First-principles data

| Formula | Space group | Case | Functional | Remark | top zone-centre optical mode [1/cm] | experiment |
|---|---|---|---|---|---|---|
| TiZr₂HfN₄ | #99 | - | MACE-MPA-0 (machine-learned potential) | without LO-TO splitting | 543 | - |
| ordered Si₀.₅Ge₀.₅ | #51 | biaxially strained by +3% in the (010) plane | Tersoff (force field) | without LO-TO splitting | 464 | Si0.5Ge0.5 (diamond-type random alloy, Fd-3m): highest zone-centre phonon = 490 cm⁻¹ (film, 300 K, Raman scattering) |
| GeSe | - | sheet, uniaxial strain of +1.5% parallel to the shortest primitive vector | PBE | without LO-TO splitting | 233 | - |
| Sc3YIn2Ga3N9 | P31m | - | SevenNet-0 (machine-learned potential) | without LO-TO splitting | 574 | - |
| TaAlPb₂O₆ | #225 | - | r²SCAN+rVV10 | without LO-TO splitting | 843 | - |
| Zr₂NbO₆ | #139 | - | SevenNet-0 (machine-learned potential) | without LO-TO splitting | 517 | - |
| ScYN₂ | #123 | +0.8% axial strain in the [110] direction | PET-MAD-S 1.6 (machine-learned potential) | without LO-TO splitting | 516 | - |
| In6PAs5 | P3m1 | +2.4% biaxial strain in the (0001) plane | PET-OMAD-S (machine-learned potential) | without LO-TO splitting | 304 | - |
| ordered Mg₀.₅Zn₀.₅O | #8 | under 6 GPa | MACE-MPA-0 (machine-learned potential) | without LO-TO splitting | 554 | - |
| PbHg4SeTe4 | R3m | - | MACE-MPA-0 (machine-learned potential) | without LO-TO splitting | 138 | - |
| Cu₂AgSb | #216 | - | PET-OMat-S (machine-learned potential) | without LO-TO splitting | 122 | - |
| Ti₃NbSi₄ | #47 | - | PET-MAD-S 1.6 (machine-learned potential) | without LO-TO splitting | 404 | - |